First-principles data

Formula & Space group & Case & Method & Remark & Result & measured \\
\hline
ordered AlSe0.5S0.5 & P3m1 & atomically thin sheet, 2 layers & PBEsol+D3(BJ) & - & electron affinity 4.2 eV & - \\
cubic ZrC (110) & - & 6.7 Å film & DFT (PBE) & - & work function 3.0 eV & ZrC (Fm-3m): work function = 3.5 eV \\
Sn2CGe & P-4m2 & N substituting for C, 12.5% N & DFT (PBE) & - & lattice constant a 3.983 Å; lattice constant c 5.708 Å; mean distance from the doped site to its 4 nearest neighbours 2.336 Å; change in volume per atom 0.156 % & - \\
L12 PdNi3 & Pm-3m & - & vdW-DF & - & density of states within about 0.4 eV of the Fermi level 1.537 states/eV per atom; spin polarisation near the Fermi level -67.48 %; largest spin moment on one atom 0.696 μB & - \\
TiMoC & P3m1 & (11-20) surface, 4.5 Å film & DFT-LDA & doubtful: it includes the strain energy of another functional's geometry & surface energy 3.3 J/m2 & - \\
Bi1 O2 Te1 Y1 & I4mm & - & DFT-LDA & - & volume 19 Å³/atom & - \\
AgAl & R-3m & (11-20) surface, 8.8 Å film & PET-OMat-S (machine-learned potential) & - & surface energy 0.8 J/m2 & - \\
As3 B1 Ga2 (11-20) & P3m1 & 7.7 Å film & r2SCAN meta-GGA & - & mean distance to the nearest neighbour 2.236 Å; distance between the film's outermost nuclei 6.613 Å; shortest distance between two atoms 2.036 Å & - \\
C1 V2 (10-10) & P-3m1 & 7.5 Å film & DFT (PBE) & doubtful: it includes the strain energy of another functional's geometry & surface energy 3.4 J/m2 & - \\
Al3 As5 Ga1 In1 & Pm & - & DFT (PBE) & doubtful: it includes the strain energy of another functional's geometry & energy of mixing from In4GaAs5 and Al4GaAs5 in the R3m structure 7.856 meV/atom & - \\
As1 Fe1 Li1 & - & slab model of the (100) surface, about 8 Å thick, with Cd for the outermost Li & DFT-LDA & - & density of states within about 0.2 eV of the Fermi level 0.697 states/eV per atom; spin polarisation near the Fermi level -7.54 %; largest spin moment on one atom 2.055 μB & - \\
Ga1 N1 & C2/m & - & DFT-LDA & - & theoretical band gap 0.9 eV & Ga1 N1 (wurtzite, P63mc): band gap = 3.5 eV (300 K) \\
Al4 As4 Ga1 Sb1 & R3m & neutral Ga-on-As antisite (site 3 of 4), 40-atom cell & DFT-LDA & - & theoretical widest gap near the Fermi level 0.342 eV; theoretical gap between filled and empty levels 0.000 eV & - \\
L12 La3In (111) & Pm-3m & 5.9 Å film & r2SCAN meta-GGA & - & surface energy 0.8 J/m2 & - \\
Zr2InC MAX phase & P6_3/mmc & neutral C vacancy, 32-atom cell, from the pure elements & r2SCAN meta-GGA & - & formation energy 3.5 eV & - \\
Bi3 Pt4 Sb5 & R3 & - & r2SCAN meta-GGA & - & density of states within about 0.4 eV of the Fermi level 0.216 states/eV per atom; energy of mixing from PtBi2 and PtSb2 in the Pa-3 structure 10.40 meV/atom & - \\
ordered In0.5Ga0.5S & P-6m2 & neutral Ga vacancy, 32-atom cell & PBE+D3(BJ) & - & mean outward shift of the defect site's first shell of neighbours -0.032 Å; largest shift of a host atom 0.534 Å & - \\
Y3GaSc6N10 & Pm & - & DFT (PBEsol) & - & formation energy -1.8 eV/atom & - \\
ordered MoS1.5Se0.5 & P-3m1 & Bi on the Se site, 1 in 6 & PBE+D3(BJ) & - & substitution energy 2.0 eV & - \\
B6P5N & P31m & - & DFT (PBE) & - & electron effective mass 0.34 m_e & - \\
LuReNiAl & F-43m & (110) surface, 4.4 Å film & DFT (PBE) & doubtful: it includes the strain energy of another functional's geometry & surface energy 1.0 J/m2 & - \\
L12 Au3Ag (111) & Pm-3m & 9.4 Å film & r2SCAN meta-GGA & doubtful & density of states within about 0.2 eV of the Fermi level 0.240 states/eV per atom & - \\
Si4 Ta1 Ti1 (010) & Amm2 & 3.5 Å film & DFT (PBEsol) & - & density of states within about 0.2 eV of the Fermi level 0.978 states/eV per atom & - \\
Bi2 Te3 & - & Br on the Te site (3-fold site) in a sheet, 4.76% Br & DFT (PBEsol) & doubtful & work function 4.1 eV & - \\
Hf5 Sc1 (10-10) & P-62m & 19.1 Å film & DFT (PBE) & doubtful: it includes the strain energy of another functional's geometry & surface energy 2.1 J/m2 & - \\
cubic SrF2 (110) & Fm-3m & 10.2 Å film & DFT (PBE) & - & ionization potential 6.4 eV & SrF2 (Fm-3m): ionisation energy = 10.96 eV (printed as work function, Fermi energy plus half the gap) \\
ordered Ge1.5Si1.5N4 & Pm & neutral Ge vacancy (site 3 of 3), 28-atom cell, from the pure elements & DFT (PBE) & doubtful: it includes the strain energy of another functional's geometry & formation energy 8.5 eV & - \\
stishovite (SiO2) & - & - & BKS (force field) & - & volume 8 Å³/atom & volume = 7.77 Å³/atom (300 K, diffraction) \\
Cr1 Mo1 O6 & Pm & - & PBE+D3(BJ) & - & highest zone-centre vibration of the computed cell 1047 cm⁻¹ & - \\
ordered GaTe0.5Se0.5 & P6_3mc & atomically thin sheet, 3 layers & GLLB-SC & - & hole mass (harmonic mean over directions) 0.220 m_e & - \\
gaspéite (NiCO3) & - & Cr on the Ni site, 1 in 8 & r2SCAN meta-GGA & - & lattice constant a 4.612 Å; lattice constant c 14.70 Å; mean distance from the doped site to its 6 nearest neighbours 2.077 Å; change in volume per atom 1.224 % & - \\
ordered Ba0.5Sr0.5Sb3 & P4/mmm & - & DFT (PBEsol) & doubtful & density of states within about 0.4 eV of the Fermi level 0.589 states/eV per atom & - \\